Computed values

1. NbCrN<sub>2</sub> (space group Pmm2, no. 25): GGA-PBEsol volume per atom 9.3 Å³/atom
2. HfCl<sub>4</sub> (space group P2/c, no. 13): PET-OMat-S+D3(BJ) (machine-learned potential) volume per atom 27.4 Å³/atom; vs measured: volume = 27.35 Å³/atom (diffraction)
3. SbB5P6 (space group Amm2): PBE+D3(BJ) DOS near E<sub>F</sub> (about ±0.4 eV) 0.283 states/eV per atom
4. Pt<sub>2</sub>AgNiSi<sub>4</sub> (space group Pm, no. 6): MACE-MPA-0 (machine-learned potential) lowest q = 0 optical phonon frequency ν<sub>opt</sub> (minus sign if imaginary) 51.75 cm-1
5. Pb<sub>2</sub>SnTiO<sub>6</sub> (space group Pmm2, no. 25): GGA-PBEsol volume per atom 14.4 Å³/atom
6. In<sub>2</sub>Ga<sub>6</sub>Se<sub>5</sub>S<sub>3</sub> (space group P3m1, no. 156): PBE+D3(BJ) CBM effective mass 0.13 mₑ
7. MgCu<sub>6</sub>Zn (space group P4/mmm, no. 123), biaxial ε<sub>∥</sub> = -1.6%, (110) plane: r²SCAN lattice constant a 3.680 Å, length of lattice vector c 7.217 Å, density 8.007 g/cm^3, ⟨d<sub>NN</sub>⟩ 2.545 Å, minimum first-shell distance around Cu 2.538 Å, maximum distance from Cu to its first-shell neighbors 2.639 Å
8. IrCoNiSi6 (space group P3m1): GGA-PBEsol formation energy from the elements -0.53 eV/atom
9. wurtzite BeO, [0001] axis strained uniaxially by +0.8%: PBEsol+D3(BJ) volume per atom 6.8 Å³/atom; vs measured: unstrained BeO (P63mc): volume = 6.90 Å³/atom (diffraction)
10. MgZnSe2 (space group P4/mmm), +6.75% shear strain between [110] and [001]: GGA-PBEsol (remark: doubtful) DOS near E<sub>F</sub> (about ±0.2 eV) 0.108 states/eV per atom
11. PtFe (space group P4/mmm), on the lattice of NiFe: BLYP theoretical energy gap 0.00 eV
12. Fe<sub>2</sub>AlB<sub>2</sub> (space group Cmmm, no. 65): r²SCAN (remark: doubtful: it includes the strain energy of another functional's geometry) formation energy from the elements -0.32 eV/atom
13. Sr<sub>2</sub>RuNbO<sub>6</sub> (space group P4/mbm, no. 127): HSE maximum local spin moment 0.863 μ_B
14. ZrTaTi<sub>2</sub>Si<sub>4</sub> (space group Cmmm, no. 65), biaxial ε<sub>∥</sub> = -1.5%, (001) plane: GGA-PBEsol volume per atom 15.2 Å³/atom
15. HgBr2 (space group P42/nmc), -1% biaxial strain in the (001) plane: HSE06@PBE theoretical energy gap 2.42 eV; vs measured: unstrained HgBr2 (Cmc21): band gap = 3.6 eV
16. CuF2, sheet, on the lattice of AgF2: GGA-PBEsol magnetic moment 0.31 μB/atom